compound, symmetry, system, functional, formation energy [eV per atom], measured
sodium aurate, #12, -, HSE, -0.7, -
elpasolite cesium silver bismuth bromide, -, -, HSEsol, -1.2, -
barium iron molybdate, #139, -, r²SCAN, -2.6, -
Cr3OsO6(OH)2, #12, -, r²SCAN, -1.8, -
Ca2Ag7, #63, -, r²SCAN, -0.2, formation enthalpy = -169 kJ/mol (by solution calorimetry)
LuFe2Ga2, #139, -, r²SCAN, -0.3, -
alpha-gallium phosphate, #152, -, GGA-PBE, -2.1, formation enthalpy = -2.441 eV/atom (trigonal)
RaHfO3, Pm-3m, -, r²SCAN, -3.6, -
FeVMoO7, #2, -, r²SCAN+U, -1.9, -
NaVF3, Pnma, -, r²SCAN+rVV10, -3.1, -
MnV2O5, #2, -, r²SCAN+U, -2.4, -
CaLu2O2F4, #2, -, HSE, -3.9, -
KNb3O6, P6322, -, r²SCAN+rVV10, -2.6, -
WRu4Al3, #229, -, r²SCAN, -0.6, -
rubidium calcium bromide, #62, -, r²SCAN+rVV10, -2.2, -
cesium hexafluoroaluminate, #167, -, r²SCAN, -3.4, -
Ti6TlPbN, #99, -, DFT-LDA, -0.6, -
Li6MgCo2O7, #162, spin polarisation off, r²SCAN, -1.9, -
ZrGe2O6, C2/m, -, HSE, -2.3, -
sodium cobalt silicate, #82, -, r²SCAN+U, -2.3, -
tungsten oxytrichloride, #136, spin polarisation off, r²SCAN+rVV10, -1.5, "WOCl3 (phase not stated): formation enthalpy = -694.1 kJ/mol, or -1.439 eV/atom (single crystal)"
Cs2CaNiF6, #225, -, r²SCAN, -3.2, -
cesium cadmium triiodide, #12, -, HSE, -1.1, -
KLi2AlF6, #176, -, r²SCAN, -3.5, -